Computed values

DFT-HSE06 predicts that Cl substituting for S (site 1 of 2) in Cu2CdSiS3Se [Cm] (1 in 12) (remark: doubtful: it includes the strain energy of another functional's geometry) has a substitution energy of 1.82 eV.

LDA+U gives Mn substituting for Mg (Mn_{Mg}) in rock-salt MgSe [Fm-3m] (sublattice concentration 1/27) a net spin moment of the cell of 5.001 μB and a largest spin moment on one atom of 4.514 μB.

BEEF-vdW gives LaRhGe(110) [I4_1md] (7.6 Å slab) a computed band gap of 0.00 eV.

DFT (LDA) predicts that the (110) surface of LiMgPdSn [F-43m] (4.5 Å film) (remark: doubtful: it includes the strain energy of another functional's geometry) has a surface energy of 0.98 J/m2.

DFT-PBEsol gives Sb substituting for Cr (Sb_{Cr}) in BaCrS3 [P6_3/mmc] (sublattice concentration 1/6) a density of states within about 0.4 eV of the Fermi level of 0.404 states/eV per atom, a spin polarisation near the Fermi level of 68.42 %, a net spin moment of the cell of 9.012 μB and a largest spin moment on one atom of 1.825 μB.

HLE16 gives an atomically thin sheet of ordered GeS0.25Se0.75 [Cmc2_1] (1 ML) an ionization potential of 5.93 eV.

DFT-HSE06 predicts that Zr3Co2Ga4(010) [C2/m] (8.1 Å slab) has a density of states within about 0.2 eV of the Fermi level of 0.388 states/eV per atom.

DFT-r2SCAN gives La3AuAg3(100) [Imm2] (9.3 Å slab) a work function of 3.10 eV.

DFT-r2SCAN gives a sheet of Nb2Mo3S7Se3 (remark: doubtful) an electron affinity of 5.86 eV.

DFT-HSE06 gives PuTe2(001) [P4/nmm] (8.7 Å slab) a magnetic moment of 1.66 μB/atom.

rMS-RPBEl predicts that YZr2Ga(001) [Cmcm] (8.3 Å slab) has a density of states within about 0.2 eV of the Fermi level of 1.138 states/eV per atom.

MACE-MPA-0 (machine-learned potential) gives HfZrNbVN4 [P1] a volume of 11.1 Å³/atom.

DFT-HSE06 gives HfVAu4(101) [P4/mmm] (12.8 Å slab) a magnetic moment of 0.44 μB/atom.

r2SCAN+D3(BJ) predicts that the neutral Sb vacancy (V_{Sb}) (site 1 of 3) in ordered In0.5Al0.5P0.25Sb0.75 [Pm] (relative to the pure elements, supercell of 32 atoms) (remark: doubtful) has a formation energy of 1.58 eV.

r2SCAN+SOC gives Ga2Al2NP3(010) [Cm] (9.1 Å slab) a computed band gap of 1.36 eV.

DFT-r2SCAN predicts that Y2Se3(010) [C2/c] (18.0 Å slab) has a surface energy of 0.48 J/m2.

HSE06+D3(BJ) gives the neutral Pt vacancy (V_{Pt}) (site 2 of 5) in ordered PtSe1.4Te0.6 [P3m1] (relative to the pure elements, supercell of 45 atoms) (remark: doubtful: it includes the strain energy of another functional's geometry) a formation energy of 3.14 eV.

As measured, La2OSeF2 (R-3m) has a = 4.181, c = 44.782 Å (single crystal, single-crystal X-ray diffraction). DFT-r2SCAN gives La2OSeF2 [R-3m] a lattice constant a of 4.154 Å and a lattice constant c of 44.64 Å.

DFT-r2SCAN predicts that the neutral O vacancy (V_{O}) (site 1 of 3) in α-Sr2CuB2O6 (simulation box of 44 atoms) has a net spin moment of the cell of 2 μB and a largest spin moment on one atom of 0.659 μB.

DFT (LDA) predicts that CaPd2SiP(100) [I4mm] (4.1 Å slab) (remark: doubtful) has a work function of 4.11 eV.

EV93 predicts that CsRb2MgBr5 [Immm] has a mean electronic relative permittivity of 2.619 and a long-wavelength refractive index (mean over directions) of 1.618.

DFT-PBEsol gives Fe substituting for Pt (Fe_{Pt}) in NbPtSi [Pnma] (sublattice concentration 1/8) a substitution energy of 0.28 eV.

vdW-DF3-opt1 gives the (001) surface of CaInF6 [Fm-3m] (4.3 Å film) (remark: doubtful: it includes the strain energy of another functional's geometry) a surface energy of 0.37 J/m2.

MACE-MPA-0 (machine-learned potential) gives Ba4MnNi3As4N2 [P1] a shear modulus (Hill average) of 22.62 GPa, a Young's modulus (Hill average) of 57.97 GPa, a highest zone-centre vibration of the computed cell of 782.4 cm⁻¹, a Poisson's ratio (Hill average) of 0.281, a longitudinal speed of sound in a polycrystal of 3.488 km/s and a transverse speed of sound in a polycrystal of 1.924 km/s.